Task: estimate the DFT-PBE result for CsKAgAuCl6 in P42/mmc (remark: doubtful: it includes the strain energy of another functional's geometry).
Answer: formation enthalpy -1.04 eV per atom

Task: estimate the DFT-r2SCAN result for CGeSi14 in P-4m2, no. 115.
Answer: volume per atom 18.7 A^3/atom

Q: What does DFT-PBE give for La3LuO4Cl4 in I4mm, no. 107?
A: The formation enthalpy is -3.12 eV per atom.

Task: estimate the DFT-PBEsol result for Sr2ScReO6 in Fm-3m, no. 225 (+2.25% biaxial strain in the (001) plane, other dimensions held).
Answer: density of states within about 0.2 eV of the Fermi energy 0.439 states/eV per atom, ΔE vs. the undeformed cell 15.13 meV per atom and mean in-plane stress σ∥ (positive = tensile) 8.269 GPa

Measurements on Cu (Fm-3m) find a volume of 11.81 Å³/atom (diffraction).
Task: estimate the PET-OMat-S (machine-learned potential) result for copper.
Answer: volume per atom 11.8 A^3/atom

Q: What does DFT-r2SCAN give for V3CuP4O16 in Pm, no. 6?
A: The net magnetization is 0.25 μB per atom.

Q: What does RPBE give for HfZrGeSnO8 in I-4?
A: The conduction-band effective mass is 0.48 m_0.

Experiment gives unstrained ZnS (sphalerite, F-43m) a static permittivity of 8.3 (mineral).
Task: estimate the DFT-PBEsol result for zinc-blende ZnS (+2.4% shear strain between [001] and [110]).
Answer: static relative permittivity 9.0

Task: estimate the DFT-PBE result for Al2TaNbO8 in Cm, no. 8 (-2% biaxial strain in the (010) plane).
Answer: calculated VBM–CBM gap 3.62 eV

In experiments on unstrained Sr4PtO6 (R-3c), the volume is 14.81 Å³/atom (diffraction).
Q: What does DFT-PBEsol give for Sr4PtO6 in R-3c, no. 167 (+1% uniaxial strain along [1-100])?
A: The volume per atom is 14.7 A^3/atom.

As measured, LaScO3 (Pnma) has a refractive index of 2.11 (film, ellipsometry at 400 nm).
Q: What does DFT-PBEsol give for lanthanum scandate in R-3c, no. 167 (on the lattice of LaAlO3)?
A: The softest optical mode frequency at q = 0 (negative if unstable) is -127.0 1/cm, the average electronic part of the relative permittivity is 5.327, the zero-frequency electronic refractive index (directional average) is 2.308 and the birefringence n∥ − n⊥ relative to the optic axis is -0.100.

Task: estimate the DFT-PBEsol result for FePd3Ni3Al in P-4m2, no. 115.
Answer: net magnetization 0.64 μB per atom

Q: What does DFT-r2SCAN give for BaRu2P2 in I4/mmm, no. 139?
A: The density of states within about 0.2 eV of the Fermi energy is 0.307 states/eV per atom.

Task: estimate the DFT-PBEsol result for Al3Ta3N8 in Pm, no. 6 (remark: doubtful).
Answer: hole effective mass (harmonic mean over directions) 1.352 m_0

Measurements on unstrained WP2 (Cmc21) find a band gap of 0 eV (a metal, no gap).
Task: estimate the DFT-PBE result for tungsten diphosphide in Cmc21, no. 36 (-1.2% uniaxial strain along [100]).
Answer: calculated VBM–CBM gap 0.00 eV

As measured, unstrained Mg (hcp, P63/mmc) has a highest zone-centre phonon of 7.23 THz (290 K, Γ3+ mode, from force-constant fit to measured phonon data).
Task: estimate the PET-OMAD-S (machine-learned potential) result for hcp magnesium in P63/mmc, no. 194 (+3% biaxial strain in the (10-10) plane) (remark: without LO-TO splitting).
Answer: highest Γ-point phonon frequency 236 1/cm

Task: estimate the DFT (LDA) result for AgInAsI in R3m (-4.5% biaxial strain in the (11-20) plane).
Answer: lattice parameter a 4.220 Å, c-axis lattice parameter 21.19 Å, density ρ 6.202 g/cc, mean distance to the closest neighbouring atom 2.545 Å, shortest As nearest-neighbour distance 2.454 Å and longest As bond length in the first coordination shell 2.587 Å

Q: What does HSE06@PBE give for InGa2AlP4 in Pm, no. 6 (+0.5% biaxial strain in the (010) plane)?
A: The calculated VBM–CBM gap is 1.79 eV.

Q: What does HSE06@PBE give for cesium lead iodide in P4/mbm, no. 127?
A: The calculated min. direct gap is 1.878 eV.

Task: estimate the DFT-HSE06 result for a sheet of WMoSe4 (+1% biaxial strain in its plane).
Answer: calculated min. direct gap 1.991 eV

Task: estimate the PET-MAD-S 1.6 (machine-learned potential) result for GeGa2Te4 in I-4m2, no. 119.
Answer: volume per atom 27.8 A^3/atom

Q: What does DFT-PBEsol give for an isolated sheet of NbWS2Se2 (remark: doubtful)?
A: The WF is 5.77 eV.

Q: What does DFT (LDA) give for chromium phosphide in I4/mmm, no. 139?
A: The net magnetization is 0.00 μB per atom.

When Na (Im-3m) is measured, the C44 is 4.2 GPa (cubic, single crystal, 298 K, adiabatic) and the Poisson's ratio is 0.32 (bcc, polycrystal, derived from measured elastic moduli).
Q: What does WC give for body-centered cubic sodium?
A: The elastic modulus C44 is 6.22 GPa and the isotropic Poisson ratio (VRH) is 0.337.